Calculated properties

Cu2HgS4Sn in I-42m (+2% uniaxial strain along [110]) was studied in DFT-PBEsol, where its lowest optical phonon at the zone centre (negative if imaginary) equals 43.99 cm⁻¹. AlNi2Pt in I-4m2 was studied in RPA@PBEsol (remark: doubtful: it includes the strain energy of another functional's geometry), where its formation energy equals -0.55 eV per atom. Cd3Mg3S4Te2 in P3m1 was studied in PET-OMat-S (machine-learned potential), where its lowest optical phonon at the zone centre (negative if imaginary) equals 22.31 cm⁻¹, its mean lattice thermal conductivity at 300 K equals 4.412 W/(m K), its lattice thermal conductivity across the c axis at 300 K equals 4.879 W/(m K), its lattice thermal conductivity along the c axis at 300 K equals 3.479 W/(m K) and its mean lattice thermal conductivity at 300 K with a single isotope of each element equals 4.518 W/(m K). Within r2SCAN+rVV10, GaH2N in P3m1 is found to have a volume of 10.2 Å³ per atom. KNi2Se2 in I4/mmm (at 4 GPa) was studied in SevenNet-l3i5 (machine-learned potential) (remark: doubtful: it relaxed to a cell whose proportions differ from the given one's by over 8%), where its volume equals 18.1 Å³ per atom. Measurements on KNi2Se2 (I4/mmm) at ambient pressure find a volume of 20.49 Å³/atom (diffraction). CuGaLaNi in R3m (+3% uniaxial strain along [1-100]) was studied in DFT (LDA), where its density of states within about 0.2 eV of the Fermi level equals 0.705 states/eV per atom and its mean Fermi velocity equals 3.869 10⁵ m/s. CuPt4 in I4/m was studied in DFT-r2SCAN, where its lowest optical phonon at the zone centre (negative if imaginary) equals 98.47 cm⁻¹. CuGaRhTi in F-43m (+2.4% biaxial strain in the (111) plane, other dimensions held) was studied in PET-OMat-S (machine-learned potential), where its lowest optical phonon at the zone centre (negative if imaginary) equals 76.50 cm⁻¹. HfTe in P4/nmm was studied in r2SCAN+D3(BJ), where its volume equals 24.7 Å³ per atom. AgInMgS3 in Cm was studied in DFT-r2SCAN, where its mean electron effective mass equals 0.21 electron masses. Br2Cl2CsMgRb in I4mm was studied in BLYP (remark: doubtful: it includes the strain energy of another functional's geometry), where its formation energy equals -1.91 eV per atom. Mo3Nb2W4 in P-3m1 was studied in PET-OMAD-S (machine-learned potential) (remark: without LO-TO splitting), where its highest zone-center phonon frequency equals 235 cm⁻¹. Within MACE-MPA-0 (machine-learned potential), PNS in I212121 is found to have a formation energy of -0.11 eV per atom. CuEuFS in P4/nmm was studied in SevenNet-l3i5 (machine-learned potential), where its formation energy equals -2.04 eV per atom. Within DFT-PBEsol, Sc2SiTe in R-3m (-1% biaxial strain in the (10-10) plane) is found to have a lowest optical phonon at the zone centre (negative if imaginary) of 149.6 cm⁻¹. Within DFT-PBEsol, Ga3InP2Sb2 in P3m1 (on the lattice of InAl3P2Sb2) (remark: without LO-TO splitting) is found to have a highest zone-center phonon frequency of 337 cm⁻¹. Within DFT-PBEsol, Y2VBiO8 in I-4m2 is found to have a formation energy of -2.48 eV per atom. Within DFT (LDA), CrB-type ScSi (at 7.5 GPa) is found to have a volume of 16.2 Å³ per atom. I3PZn3 in Pm (-1.2% uniaxial strain along [100]) was studied in DFT-r2SCAN, where its energy relative to the unstrained cell equals 0.855 meV/atom and its uniaxial stress, positive in tension equals -0.770 GPa. Within PET-OMat-S (machine-learned potential), AsGaNi6 in P4/mmm is found to have a volume of 11.4 Å³ per atom. Sc3InN4 in C2/m was studied in SOGGA, where its volume equals 11.5 Å³ per atom. Within DFT-r2SCAN, Mg6O8Zr in Fm-3m (remark: without LO-TO splitting) is found to have a highest zone-center phonon frequency of 689 cm⁻¹. CSi2 in C2/m was studied in DFT-r2SCAN, where its density equals 2.839 g/cm³, its mean distance to the nearest neighbour equals 1.820 Å, its lattice constant a equals 11.22 Å, its lattice constant b equals 3.248 Å, its lattice constant c equals 4.851 Å and its β of the conventional cell equals 115.6 °. Within SevenNet-0 (machine-learned potential), Hf2Sc9Zr in Immm (-1.5% uniaxial strain along [010]) is found to have a lowest optical phonon at the zone centre (negative if imaginary) of 47.65 cm⁻¹.